DFT results

| Formula | Space group | Theory | Volume per atom [Å³/atom] | experiment |
|---|---|---|---|---|
| zinc-blende CuCl | F-43m | GGA-PBE | 20.0 | volume = 19.90 Å³/atom (diffraction) |
| MnP-type WP | - | PET-OMat-S (machine-learned potential) | 14.7 | volume = 14.39 Å³/atom (diffraction) |
| InGa4Al3As8 | Pm | PET-OMat-S (machine-learned potential) | 24.4 | - |
| Zn12SeSTe10 | P1 | Stillinger-Weber (force field) | 27.1 | - |
| 2H-TaS2 | - | PBE+D3(BJ) | 18.4 | volume = 19.18 Å³/atom (diffraction) |
| ordered In0.5Ga0.25Al0.25Sb | Pmm2 | GGA-PBEsol | 31.7 | - |
| ZrTaCN | R3m | PET-OMat-S (machine-learned potential) | 11.8 | - |
| Ca2Cd2SbAsI2 | Fmm2 | GGA-PBE | 42.4 | - |
| ordered HfGe0.5Si0.5O4 | Pm | GGA-PBE | 10.8 | - |
| Ga3ScAl2N6 | P31m | GGA-PBE | 11.8 | - |
| ordered Ba0.5Sr0.5Zr0.5Ti0.5O3 | I-4 | r²SCAN | 13.4 | - |
| ordered SrHf0.5Zr0.5O3 | P21/c | GGA-PBE | 14.0 | - |
| SrAgAu4 | Cmmm | PET-OMAD-S (machine-learned potential) | 20.6 | - |
| In2PSb | P3m1 | LDA | 29.1 | - |
| NiFe | P2/m | CHGNet 0.3.0 (machine-learned potential) | 11.2 | NiFe (P4/mmm): volume = 11.49 Å³/atom (diffraction) |
| wurtzite GaP | - | PBE+D3(BJ) | 20.7 | GaP (F-43m): volume = 20.24 Å³/atom (diffraction) |
| Cs2SnBrClI4 | I4mm | GGA-PBE | 43.9 | - |
| InGaP2 | Cm | GFN1-xTB (tight binding) | 24.1 | - |
| Rh2CoNiTi3Al | Amm2 | GGA-PBEsol | 13.5 | - |
| ordered Sn0.5Si2.5C | P-42m | GGA-PBEsol | 15.6 | - |
| Mo2SSe2Te | P21/m | PBE+D3(BJ) | 20.6 | - |
| cubic GeTe | Fm-3m | GGA-PBEsol | 25.7 | volume = 27.27 Å³/atom (diffraction) |
| CrMo | Pm-3m | MACE-MPA-0 (machine-learned potential) | 13.7 | - |
| ordered Sn0.25Si0.75 | P3m1 | GGA-PBEsol | 23.3 | - |